Calculated properties

* Mg2Cd4S3Se3 [P3m1], (0001) biaxial strain, ε = +2%: r2SCAN0 calculated smallest direct gap 3.019 eV
* NaGaGe [P63/mmc]: hybrid DFT (HSE06) calculated smallest direct gap 0.976 eV
* ZnS [R3m], at the lattice parameters of ZnSe: r2SCAN0 calculated smallest direct gap 3.700 eV; vs expt.: unstrained ZnS (sphalerite, F-43m): band gap = 3.6 eV (at Γ)
* w-BN [P63mc], -1.2% uniaxial strain along [11-20]: TASK calculated smallest direct gap 9.725 eV; vs expt.: BN (hexagonal (h-BN), P63/mmc): smallest direct gap = 6.45 eV (film, doped, 300 K, photocurrent excitation spectroscopy)
* KSeO2F [P21/m]: hybrid DFT (HSE06) calculated smallest direct gap 5.213 eV
* KLi2P [R-3m]: DD-r2SCANH calculated smallest direct gap 1.813 eV
* MgHgZn2S4 [P3m1]: HSE03 calculated smallest direct gap 1.811 eV, hole mass (harmonic mean over directions) 0.519 m_e
* SiGeN2O [P1], +1.5% biaxial (001) strain at constant perpendicular cell length: hybrid DFT (HSE06) calculated smallest direct gap 5.125 eV, energy relative to the unstrained cell 5.227 meV/atom, mean in-plane stress, positive in tension 4.535 GPa